Computed values

Crystal & Symmetry & Case & observed & Functional & Remark & Result \\
\hline
Ac3AgHfS7 & P63 & - & - & HSE06 & - & net moment 0.00 μB/atom \\
LuIr3Be2 & P6/mmm & - & - & r2SCAN & - & volume 14.1 Å³/atom \\
elemental selenium & Fd-3m & - & Se (amorphous): formation enthalpy = 1.2 kcal/mol (298 K, glassy) & PBE & - & energy of formation 0.17 eV/atom \\
HfIrSn & F-43m & - & - & PBE & - & net moment 0.00 μB/atom \\
Co2FeV & P4/mmm & - & - & r2SCAN & - & net moment 1.71 μB/atom \\
Pb3Mg3TeO14P2 & P321 & - & volume = 13.88 Å³/atom (296 K, diffraction) & r2SCAN+rVV10 & - & volume 13.7 Å³/atom \\
RuMnP & P-62m & - & - & r2SCAN & - & largest atomic moment 3.75 μB; size of the spin polarisation at Fermi level 62 % \\
GaCdCsS3 & P222_1 & - & - & HSE06 & - & computed least direct gap 2.98 eV \\
CrSbO3 & Pnma & - & - & a study of an altermagnet's splitting in HSE06 (with r2SCAN's k-mesh correction) & from a coarse k-mesh & mean altermagnetic splitting in HSE06 0.043 eV \\
AlCuGe2As4 & I-42m & - & - & r2SCAN & - & density 5.01 g/cm³; energy above competing phases 21 meV/atom; cohesive energy 3.52 eV/atom; states at Fermi level 0.04 per eV per atom \\
HgMg2La & Fm-3m & - & - & r2SCAN & - & density 6.67 g/cm³; cohesive energy 2.17 eV/atom; states at Fermi level 0.41 per eV per atom \\
HfCs2Te2Se & Cmc2_1 & - & - & HSE06 & - & computed band gap 1.93 eV \\
CsP2N3F2 & P31m & - & - & r2SCAN & - & computed least direct gap 5.60 eV \\
AgRbF4 & P4_2/m & - & - & PBE0 & - & energy of formation -1.72 eV/atom \\
TlSc3B & Pm-3m & - & volume = 18.47 Å³/atom (diffraction) & r2SCAN & - & volume 20.4 Å³/atom \\
Tl2PbBr6 & P21/c & no spin & - & HSEsol & - & volume 33.1 Å³/atom \\
YGeTe3 & R-3 & - & - & r2SCAN+rVV10 & - & energy of formation -0.88 eV/atom \\
OsFeSr3O7 & I4mm & - & - & r2SCAN+U & - & volume 13.3 Å³/atom \\
TaTl3S4 & Pmn2_1 & - & TaTl3S4 (I-43m): band gap = 2.7 eV (optical absorption edge) & PBE & - & computed band gap 2.18 eV \\
LiSi2N3 & Cmc21 & - & - & r2SCAN & - & density 3.00 g/cm³; energy above competing phases -108 meV/atom; cohesive energy 5.54 eV/atom \\
kagome-staircase manganese(II) orthovanadate & - & - & - & r2SCAN+U & - & energy of formation -2.30 eV/atom \\
TiVF6 & P312 & transition: Curie & - & r2SCAN+U fit to orders & - & Curie-Weiss temperature by the fit to orders 112 K; magnon bandwidth by the fit to orders 26 meV; spin-wave stiffness by the fit to orders 111 meV Å² \\
Al6TbLi & Fm-3m & - & - & r2SCAN & - & density 3.78 g/cm³; energy above competing phases 76 meV/atom; states at Fermi level 0.32 per eV per atom \\
Na3Os4O12 & R-3m & - & - & r2SCAN & - & volume 13.7 Å³/atom \\